{"compound": "VNbNa2S4", "space_group": "P-6m2", "method": "PBEsol", "cell volume per atom [Å^3/atom]": 17}
{"compound": "NbVBr6", "space_group": "Fm-3m", "system": "at 1 GPa", "method": "r2SCAN", "cell volume per atom [Å^3/atom]": 34}
{"compound": "Ca2MgO3", "space_group": "Immm", "method": "r2SCAN", "cell volume per atom [Å^3/atom]": 12}
{"compound": "Pb2HfSrO6", "space_group": "F-43m", "method": "MACE-MPA-0 (machine-learned potential)", "cell volume per atom [Å^3/atom]": 15}
{"compound": "Ir4Rh5Ni", "space_group": "P4/mmm", "system": "-1% uniaxial strain along [001]", "method": "r2SCAN", "cell volume per atom [Å^3/atom]": 14}
{"compound": "Al3Pt2", "space_group": "P-3m1", "method": "EAM (force field)", "cell volume per atom [Å^3/atom]": 16}
{"compound": "Nb3TiS4Se4", "space_group": "P3m1", "system": "at 1.5 GPa", "method": "HSE06+D3(BJ)", "cell volume per atom [Å^3/atom]": 19}
{"compound": "CaZn2O3", "space_group": "P3m1", "method": "r2SCAN", "cell volume per atom [Å^3/atom]": 14}
{"compound": "Nb2TaTi3GeSi2", "space_group": "Ima2", "method": "r2SCAN", "cell volume per atom [Å^3/atom]": 16}
{"compound": "Gd2CuO4", "space_group": "I4/mmm", "system": "-2.4% uniaxial strain along [100]", "method": "MACE-MPA-0 (machine-learned potential)", "cell volume per atom [Å^3/atom]": 13, "measured": "unstrained Gd2CuO4 (I4/mmm): volume 12.75 Å³/atom (diffraction)"}
{"compound": "MgPb3Se2Te2", "space_group": "R3m", "system": "-3% biaxial strain in the (10-10) plane", "method": "GFN1-xTB (tight binding)", "cell volume per atom [Å^3/atom]": 26}
{"compound": "Sn2HfSSe5", "space_group": "P3m1", "system": "+0.75% uniaxial strain along [1-100]", "method": "HSE06+D3", "cell volume per atom [Å^3/atom]": 26}
{"compound": "Ga2In4Sb3As3", "space_group": "P-4m2", "method": "GAM", "cell volume per atom [Å^3/atom]": 32}
{"compound": "ZnBiNO", "space_group": "P4/nmm", "system": "at 12 GPa", "method": "SevenNet-l3i5 (machine-learned potential)", "cell volume per atom [Å^3/atom]": 13}
{"compound": "Ni3MgLi2H9", "space_group": "P-3m1", "system": "-1.5% biaxial strain in the (0001) plane", "method": "PBEsol", "cell volume per atom [Å^3/atom]": 7}
{"compound": "Bi2SbGaS6", "space_group": "R3m", "system": "at 1.5 GPa", "method": "HSE06+D3(BJ)", "cell volume per atom [Å^3/atom]": 22}